First-principles data

## trigonal MgScNi (P31m, trigonal), substitutional cobalt on the nickel site (9-fold site), substituted fraction x = 1/9
mBEEF results
DOS within ~0.4 eV of E_F: 0.787 states/eV per atom

## monoclinic CaV4O10 (Pm, monoclinic), substitutional hafnium on the vanadium site (site 2 of 4), substituted fraction x = 1/8
DFT-r2SCAN results
a: 4.633 Å
unit-cell edge length b: 3.602 Å
c: 11.66 Å
mean distance between the dopant and the closest atom: 1.853 Å
per-atom volume change ΔV/V_0: 1.154 %

## rhombohedral LaTlSeTe (R3m, rhombohedral)
DFT (LDA) results
remark: doubtful: it includes the strain energy of another functional's geometry
ΔH_f: -1.19 eV per atom

## trigonal SrPb5Te6 (P-31m, trigonal)
DFT-r2SCAN results
K_0: 40 GPa

## MgZrO3 (R-3), (11-20) surface, 8.0 Å film
r²SCAN+SOC results
calculated direct gap E_g,dir: 4.158 eV

## (010) orthorhombic AGS surface (Pna21, orthorhombic), 7.9 Å slab
DFT-HSE06 results
calculated direct gap E_g,dir: 2.865 eV
measured: AgGaS2 (Pna21): band gap = 2.7 eV (nanostructure, 295 K, optical absorption)

## tetragonal ordered Ge0.5Si0.5O2 (P-421m, tetragonal)
HSEsol results
calculated largest E_g near the Fermi energy: 5.123 eV
calculated highest occupied to lowest unoccupied eigenvalue gap: 5.123 eV

## (001) monoclinic ordered InGa0.5Al0.5Se3 surface (C2/c, monoclinic), 7.9 Å slab
HISS results
remark: doubtful: it includes the strain energy of another functional's geometry
E_surf: 0.37 J m⁻²

## tetragonal Zr2VMnGe2 (P-4m2, tetragonal)
DFT (LDA) results
DOS within ~0.2 eV of E_F: 0.620 states/eV per atom
spin polarization near the Fermi level: 18.73 %
maximum atom-resolved spin moment: 1.497 μB

## tetragonal La2Cu2Ga (P4/mbm, tetragonal)
r²SCAN+D4 results
ΔH_f: -0.30 eV per atom

## tetragonal ordered Mg0.125Cd0.75Zn0.125Se (P-42m, tetragonal), neutral cadmium vacancy (site 1 of 3), 32-atom cell, chemical potentials of the pure elements
DFT-PBEsol results
formation energy E_f: 3.45 eV

## NaAg3TiTe4 (P-43m)
DFT-r2SCAN results
a: 6.588 Å